DFT results

compound & space group & case & method & remark & volume [Å³ per atom] & observed \\
\hline
Ca2AuZn3 & R-3m & - & SG4 & - & 19.4 & - \\
In$_2$Te & C2/m, no. 12 & - & LDA & doubtful & 28.7 & - \\
Mg$_2$SeTe & R$\bar{3}$m, no. 166 & - & PET-MAD-S 1.6 (machine-learned potential) & - & 23.3 & - \\
Mg$_3$Pt$_3$Ge & R$\bar{3}$m, no. 166 & - & optB86b-vdW & - & 17.3 & - \\
RbAuSeS$_2$ & C2/c, no. 15 & - & r²SCAN & - & 29.2 & - \\
BaLaMnO$_4$ & I4mm, no. 107 & - & HSE06 & - & 14.4 & - \\
AuAsTe$_4$ & C2/m, no. 12 & external pressure of 1.5 GPa & r²SCAN & - & 26.4 & - \\
Ba2LaTaO6 & R-3 & -2.4% biaxial strain in the (10-10) plane & MACE-MPA-0 (machine-learned potential) & - & 16.2 & - \\
NbPt$_3$S$_6$Se$_2$ & P3m1, no. 156 & - & rVV10 & - & 20.4 & - \\
GaAl$_2$N$_2$P & Cm, no. 8 & - & PBEsol & - & 13.4 & - \\
ScGa$_6$AlN$_8$ & P$\bar{4}$2m, no. 111 & - & r²SCAN & - & 11.6 & - \\
Ba2CaSnSe3S & Pm & - & r²SCAN & - & 31.0 & - \\
ZrGe & Cmcm & +1.5% biaxial strain in the (001) plane & HSE12 & - & 18.8 & - \\
Mn$_2$AlGe & I4mm, no. 107 & +2% uniaxial strain parallel to [110] & HSEsol & - & 13.0 & - \\
TaMnFeSn & F-43m & - & PBEsol & - & 14.0 & - \\
Ga$_3$PSb$_2$ & Pmm2, no. 25 & - & PET-OMat-S (machine-learned potential) & - & 26.7 & - \\
Li$_2$HgGeTe$_4$ & I$\bar{4}$2m, no. 121 & - & SevenNet-0 (machine-learned potential) & - & 31.8 & - \\
Zn$_2$STe & P3m1, no. 156 & - & r²SCAN & - & 23.9 & - \\
IrRh2Si2 & C2/m & - & vdW-DF3-opt2 & - & 14.1 & - \\
LaIr$_2$Ga$_2$ & I4/mmm, no. 139 & - & r²SCAN & - & 18.8 & - \\
K$_2$HgBr$_3$Cl & Cm, no. 8 & - & r²SCAN & - & 33.0 & - \\
InGa$_3$P$_3$Sb & P3m1, no. 156 & external pressure of 3 GPa & PBEsol & - & 22.5 & - \\
PdCu3 & I4/mmm & - & N12 & - & 12.5 & PdCu3 (P4/mmm): volume = 12.50 Å³/atom (diffraction) \\
SrCdCu$_4$O$_6$ & Pmm2, no. 25 & +1.2% (001) biaxial strain & r2SCAN+D3(BJ) & - & 12.4 & - \\